DFT (PBEsol) run on ordered Rb0.25K0.75CuO (Imm2) finished: formation energy from the elements = -0.96 eV/atom
DFT-LDA run on Cu4Sb (I4/m) finished: density of states within about 0.2 eV of the Fermi energy = 0.281 states/eV per atom
MACE-MPA-0+D3(BJ) (machine-learned potential) run on ordered Mg0.25Cd0.75Se0.25Te0.75 (Cm) finished: formation energy from the elements = -0.52 eV/atom
r2SCAN meta-GGA run on Cr2Co (Fd-3m), (111) in-plane biaxial strain of -1.5% finished: calculated band gap = 0.00 eV
DFT (PBEsol) run on MgHf3N4 (Pm-3m) finished: calculated band gap = 0.00 eV
MS1 run on LaInOSe2 (Aem2) finished: volume = 23.3 Å³/atom
r2SCAN meta-GGA run on SiC (Imm2), at 10 GPa (remark: without LO-TO splitting) finished: highest phonon wavenumber at q = 0 (without LO–TO splitting) = 948 1/cm [measured: SiC (3-layer polytype, F-43m) at ambient pressure: highest zone-centre phonon 795 cm⁻¹ (Raman)]
HSEsol run on PTe (I4/mmm) finished: volume = 24.2 Å³/atom
PBEsol+DMFT run on NiAl2S4 (C2/m), with the lattice vectors of NiGa2S4 finished: largest screened d-shell local moment in the paramagnetic phase = 1.795 μB, largest instantaneous d-electron local moment = 1.861 μB
DFT (PBEsol) run on Sb3Al2N5 (I-4m2) (remark: without LO-TO splitting) finished: highest phonon wavenumber at q = 0 (without LO–TO splitting) = 692 1/cm
DFT (PBEsol) run on Y3Co2Ga (P4/mmm) (remark: doubtful) finished: electron spin polarization in an energy window around EF = 12.42 %
DFT (PBEsol) run on Mo2BGa (P6_3/mmc) finished: resistivity ρ at 300 K = 20.0 μΩ-cm